Simulation summary

An interstitial S atom (S_i) in Hf3C2O (space group C2/m, #12) was studied in r²SCAN (remark: with the framework broken), where its single-atom sulfur binding energy in the host equals -0.02 eV. Within r²SCAN, magnesium tantalate (space group Pbcn, #60) is found to have a modulus of elasticity in shear of 84 GPa and a Young's modulus of 213 GPa. SrCoRuO5 (space group C2/c, #15) was studied in HSE06, where its calculated minimum direct energy gap equals 2.12 eV, its ρ_calc equals 5.30 g/cm³ and its signed distance to the hull of all other phases (positive above) equals 25 meV atom⁻¹. Li3Y5S8 (space group R-3m, #166) was studied in r2SCAN+rVV10, where its formation energy per atom equals -2.19 eV/atom. Within r²SCAN, Co5O8 (space group F-43m, #216) is found to have an atomic volume of 9.7 Å³ per atom. a NaPt2Ga4(201) slab (space group Pnma, #62) was studied in r²SCAN, where its E_surf equals 0.76 J/m². An interstitial Co atom (Co_i) in Hg2Cd2ZnSe5 (space group I-4m2, #119) was studied in the study of a defect (r2SCAN+rVV10, against HSE06's band edges), where its energy of formation of the defect with the Fermi energy at the gap centre, in the growth limit that favours it equals 0.83 eV and its formation energy of the interstitial with the Fermi level at midgap, referenced to the pure element equals 0.69 eV. trigonal platinum dibismuthide (space group P31m, #157) was studied in r2SCAN+rVV10, where its ρ_calc equals 13.06 g/cm³, its signed distance to the hull of all other phases (positive above) equals 51 meV atom⁻¹, its cohesion energy equals 3.96 eV/atom and its Fermi-level density of states equals 0.30 per eV per atom. As measured, PtBi2 (pyrite, Pa-3) has a density of 13.526 g/cm³ (298 K). An interstitial Na atom (Na_i) in M-yttrium tantalate was studied in r2SCAN, against HSE06's band edges, where its donor ionisation energy (E_C − E_D) equals 1.02 eV and its deepest defect level measured from the nearest band edge equals 1.02 eV. a Ce2Ru3Ir3B4(10-11) slab (space group P6/mmm, #191) was studied in r²SCAN, where its E_surf equals 2.22 J/m². Within r²SCAN, Ag8Cu8Hg7MnGe8S32 (space group I-4, #82) is found to have an atomic volume of 21.3 Å³ per atom. Within r²SCAN, BaAgInSn2 (space group I-4m2, #119) is found to have a ρ_calc of 6.82 g/cm³, a signed distance to the hull of all other phases (positive above) of 36 meV atom⁻¹, a cohesion energy of 3.18 eV/atom and a Fermi-level density of states of 0.20 per eV per atom. Ti5Si4 (space group P41212) was studied in PBEsol, where its modulus of elasticity in shear equals 102 GPa and its Young's modulus equals 251 GPa. When Ti5Si4 (P41212) is measured, the Young's modulus is 241 GPa (polycrystal, nanoindentation at 50 mN). Ra5Si2N6 (space group P212121, #19) was studied in r²SCAN, where its ρ_calc equals 7.93 g/cm³, its signed distance to the hull of all other phases (positive above) equals 30 meV atom⁻¹ and its cohesion energy equals 4.40 eV/atom. Within vdW-DF-cx, Pt3S4 (space group R-3m, #166) is found to have a magnetic moment per atom of 0.00 μB/atom. CaMg15Te8S8 (space group C2, #5) was studied in HSEsol, where its magnetic moment per atom equals 0.00 μB/atom. Within vdW-DF-cx, 1T''-niobium ditelluride is found to have an atomic volume of 25.5 Å³ per atom. When it is measured, the volume is 26.20 Å³/atom (diffraction). Pd6Ag5Sb (space group Pmmm) was studied in r²SCAN, where its magnetic moment per atom equals 0.00 μB/atom. Ba3CeCr2O9 (space group P-3m1, #164) was studied in r²SCAN (remark: the magnetic order is undecided), where its max. atomic moment equals 1.66 μB and its spontaneous magnetization equals 0.00 T. ErAlGeO5 (space group Pbam, #55) was studied in HSE06 (remark: 4f moments left out), where its magnetic moment per atom equals 0.00 μB/atom. The (100) surface of CaMg8Hg15Cd8S32 (space group I-4) was studied in r²SCAN, where its E_surf equals 0.92 J/m². Within r²SCAN, SrIrGa3 (space group Cmcm) is found to have a magnetic moment per atom of 0.00 μB/atom. Sc2SnSb (space group Cmcm, #63) was studied in r²SCAN, where its atomic volume equals 24.7 Å³ per atom. Ca2Ge2As3P (space group C2, #5) was studied in HSE06, where its atomic volume equals 25.1 Å³ per atom.